Computed values

crystal, space group, case, theory, result, observed
NbTaZrN₃, C2/c, +1% uniaxial strain along [001], revPBE, density of electronic states g(E) within roughly 0.4 eV on either side of the Fermi level 0.347 states/eV per atom, -
Sn2Ge3Pb7, P3m1, -, rSCAN, density of electronic states g(E) within roughly 0.4 eV on either side of the Fermi level 0.293 states/eV per atom, -
CdTe₅, Pmna, +0.5% uniaxial strain along [010], r2SCAN+D3(BJ)-ATM, density of electronic states g(E) within roughly 0.4 eV on either side of the Fermi level 0.481 states/eV per atom, -
ordered Cd₀.₅Zn₀.₅GeO₂, P4mm, at 3 GPa, rev-vdW-DF2, density of electronic states g(E) within roughly 0.4 eV on either side of the Fermi level 0.088 states/eV per atom, -
CrMoN2, P3m1, -1% uniaxial strain along [1-100], PBE, density of electronic states g(E) within roughly 0.4 eV on either side of the Fermi level 0.535 states/eV per atom; E_strain 1.176 meV atom⁻¹; σ_uniaxial (tensile > 0) -4.520 GPa, -
ReMo₂WS₈, Pmm2, "+1.5% uniaxial strain along [001], other dimensions held", PBE+D3(BJ), density of electronic states g(E) within roughly 0.4 eV on either side of the Fermi level 0.235 states/eV per atom; E_strain 2.189 meV atom⁻¹; σ_uniaxial (tensile > 0) 2.795 GPa, -
AlCrTiC, P3m1, at 6 GPa, r2SCAN, density of electronic states g(E) within roughly 0.4 eV on either side of the Fermi level 0.575 states/eV per atom, -
Nb3Ru2Al7, Fmmm, -1% biaxial strain in the (100) plane, LDA+SOC, density of electronic states g(E) within roughly 0.4 eV on either side of the Fermi level 0.703 states/eV per atom, -
Ni₉Fe₂Mn, P4/mmm, -, LDA (VWN), density of electronic states g(E) within roughly 0.4 eV on either side of the Fermi level 0.935 states/eV per atom; spin polarization ratio near the Fermi energy -33.72 %; largest atomic spin magnetic moment 3.162 μB, -
AgMn₃N, P4̄m2, -0.5% biaxial strain in the (001) plane, PBE, density of electronic states g(E) within roughly 0.4 eV on either side of the Fermi level 0.798 states/eV per atom; largest atomic spin magnetic moment 3.165 μB; E_strain 0.578 meV atom⁻¹; ⟨σ∥⟩ (tension positive) -1.151 GPa, unstrained AgMn3N (Pm-3m): ordered moment = 3.1 μB (for Mn)
ordered Hf₀.₅Ti₀.₅CuGe, Cmmm, -, r2SCAN, density of electronic states g(E) within roughly 0.4 eV on either side of the Fermi level 0.340 states/eV per atom, -
Zr₂CN, C2/m, "-2.4% uniaxial strain along [010], other dimensions held", revPBE, density of electronic states g(E) within roughly 0.4 eV on either side of the Fermi level 0.276 states/eV per atom, -
CuMg₃O₄, Pm3̄m, -, r2SCAN, density of electronic states g(E) within roughly 0.4 eV on either side of the Fermi level 0.170 states/eV per atom, -
CdI2-type FeBr₂, P3̄m1, -, r2SCAN, density of electronic states g(E) within roughly 0.4 eV on either side of the Fermi level 0.709 states/eV per atom; largest atomic spin magnetic moment 3.485 μB, ordered moment = 3.9 μB (for Fe)
Al₈Au₄Y, I4/mmm, -, PBEsol, density of electronic states g(E) within roughly 0.4 eV on either side of the Fermi level 0.348 states/eV per atom, -
Co₆ZrGe₃Si₃, P6̄m2, at 6 GPa, PBEsol, density of electronic states g(E) within roughly 0.4 eV on either side of the Fermi level 0.658 states/eV per atom, -
Si2GeSb4, P21/m, -, SCAN, density of electronic states g(E) within roughly 0.4 eV on either side of the Fermi level 0.333 states/eV per atom, -
Co₅Fe₃B₄, Amm2, "+3% uniaxial strain along [010], other dimensions held", PBE, density of electronic states g(E) within roughly 0.4 eV on either side of the Fermi level 0.889 states/eV per atom; spin polarization ratio near the Fermi energy -41.69 %; largest atomic spin magnetic moment 2.236 μB; σ_uniaxial (tensile > 0) 9.409 GPa, -
magnetite (Fe₃O₄), Fd3̄m, -1.6% biaxial strain in the (001) plane, PBE, density of electronic states g(E) within roughly 0.4 eV on either side of the Fermi level 0.493 states/eV per atom; largest atomic spin magnetic moment 3.493 μB, "unstrained Fe3O4 (Fd-3m): ordered moment = 3.6 μB (single crystal, for Fe, 298 K, B (octahedral) site, possibly 1.2% Ti, room temperature uncertain)"
Ti₂WHf₃N₆, C2/m, -, optB88-vdW, density of electronic states g(E) within roughly 0.4 eV on either side of the Fermi level 0.446 states/eV per atom, -
AlB₇P₈, Imm2, at 1 GPa, optB88-vdW, density of electronic states g(E) within roughly 0.4 eV on either side of the Fermi level 0.048 states/eV per atom, -
NbVO₄, Pmmm, +0.5% biaxial strain in the (001) plane, PBE, density of electronic states g(E) within roughly 0.4 eV on either side of the Fermi level 0.526 states/eV per atom; spin polarization ratio near the Fermi energy 68.96 %; largest atomic spin magnetic moment 1.573 μB; E_strain 0.667 meV atom⁻¹; ⟨σ∥⟩ (tension positive) 2.346 GPa, -
Al₂GaB₃N₆, P3m1, at 6 GPa, rev-vdW-DF2, density of electronic states g(E) within roughly 0.4 eV on either side of the Fermi level 0.038 states/eV per atom, -
Mo₂HfN₃, C2/m, -1.6% uniaxial strain along [010], r2SCAN, density of electronic states g(E) within roughly 0.4 eV on either side of the Fermi level 0.345 states/eV per atom; E_strain 3.673 meV atom⁻¹; σ_uniaxial (tensile > 0) -6.668 GPa, -